First-principles data

Q: What does SevenNet-0 (machine-learned potential) give for Al4LuSrGe4 in P2/m, no. 10?
A: The atomic volume is 22 Å³/atom.

Task: estimate the r²SCAN0 result for GaBAs2 in R3m, no. 160.
Answer: theoretical smallest valence-to-conduction band gap at the same k-point 1.702 eV

Q: What does DFT-LDA give for PtPdGe in Amm2, no. 38 (+5.4% shear, axes [010] and [001])?
A: The D(E) averaged from about 0.2 eV below to about 0.2 eV above E_F is 0.231 states/eV per atom.

Q: What does GGA-PBEsol give for CuAu-ordered InGaSb2?
A: The atomic volume is 32 Å³/atom.

Q: What does MACE-MPA-0 (machine-learned potential) give for LaMn2SbBi in P3m1, no. 156 (remark: without LO-TO splitting)?
A: The maximum zone-center phonon frequency (no LO-TO splitting) is 176 cm-1.

Task: estimate the rSCAN result for an atomically thin sheet of ReMo2S6 (remark: doubtful: it includes the strain energy of another functional's geometry).
Answer: formation energy -0.8 eV per atom

Q: What does PET-OMat-S (machine-learned potential) give for Sc5Al3N8 in C2/m?
A: The K_0 is 208 GPa.

Q: What does GGA-PBEsol give for rhombohedral NbLiO3 in R3c, no. 161?
A: The theoretical smallest valence-to-conduction band gap at the same k-point is 3.525 eV.
Experimentally, it has a smallest direct gap of 4.12 eV (optical absorption).